{"compound": "calcite CaCO3", "space_group": "R-3c, no. 167", "system": "at 2.5 GPa", "method": "GGA-PBEsol", "softest optical mode frequency at q = 0 (negative if unstable) [cm-1]": 81.34}
{"compound": "monoclinic KCsGe2F6", "space_group": "Pm, no. 6", "method": "PET-MAD-S 1.6 (machine-learned potential)", "softest optical mode frequency at q = 0 (negative if unstable) [cm-1]": 31.29}
{"compound": "rhombohedral Zn3CdSeTe3", "space_group": "R3m, no. 160", "system": "at 2 GPa", "method": "r2SCAN+D3(BJ)", "softest optical mode frequency at q = 0 (negative if unstable) [cm-1]": 27.92, "relative permittivity εr (electronic contribution, averaged over directions)": 7.433, "mean long-wavelength refractive index": 2.726}
{"compound": "tetragonal Sn3NiBa", "space_group": "I4mm, no. 107", "method": "r²SCAN", "softest optical mode frequency at q = 0 (negative if unstable) [cm-1]": 77.13}
{"compound": "orthorhombic Ag3Sb", "space_group": "Pmmn, no. 59", "system": "+2.25% biaxial strain in the (010) plane", "method": "r²SCAN", "softest optical mode frequency at q = 0 (negative if unstable) [cm-1]": 41.30}
{"compound": "tetragonal Mo3Nb2", "space_group": "I4/mmm, no. 139", "method": "r²SCAN", "softest optical mode frequency at q = 0 (negative if unstable) [cm-1]": 109.5, "phonon-induced electrical resistivity parallel to the basal plane at 300 K [μΩ·cm]": 4.993, "e-ph resistivity at 300 K (I ∥ c) [μΩ·cm]": 6.232, "electron-phonon coupling parameter": 0.266, "electron mean free path at 300 K [nm]": 16.74, "observed": "Nb0.4Mo0.6 (alloy, bcc, Im-3m): electron–phonon coupling constant = 0.31 (by McMillan's formula)"}
{"compound": "tetragonal Ga2Te5", "space_group": "I4/m, no. 87", "system": "+2.25% uniaxial strain along [100]", "method": "MACE-MPA-0 (machine-learned potential)", "softest optical mode frequency at q = 0 (negative if unstable) [cm-1]": 52.86}
{"compound": "trigonal CuAu2Pt3", "space_group": "P-3m1, no. 164", "system": "-0.5% uniaxial strain along [1-100]", "method": "SevenNet-l3i5 (machine-learned potential)", "softest optical mode frequency at q = 0 (negative if unstable) [cm-1]": 21.84}
{"compound": "CSe2", "space_group": "Cmce", "system": "at 6 GPa", "method": "LDA", "softest optical mode frequency at q = 0 (negative if unstable) [cm-1]": 65.21}
{"compound": "orthorhombic Ga2Ru", "space_group": "Fddd, no. 70", "system": "+1% biaxial strain in the (100) plane", "method": "r²SCAN", "softest optical mode frequency at q = 0 (negative if unstable) [cm-1]": 82.01, "average lattice thermal conductivity at 300 K [W/(m·K)]": 6.869, "mean phonon thermal conductivity κph at 300 K, excluding phonon-isotope scattering [W/(m·K)]": 7.063, "observed": "unstrained Ga2Ru (Fddd): thermal conductivity = 7 W/(m K) (polycrystal, 95% dense, 295 K, laser flash)"}
{"compound": "tetragonal PtV", "space_group": "P4/mmm, no. 123", "system": "+1% biaxial strain in the (001) plane", "method": "PET-OMat-S (machine-learned potential)", "softest optical mode frequency at q = 0 (negative if unstable) [cm-1]": 160.7}
{"compound": "tetragonal Zr3Y", "space_group": "P4/mmm, no. 123", "method": "PET-OMat-S (machine-learned potential)", "softest optical mode frequency at q = 0 (negative if unstable) [cm-1]": 73.61}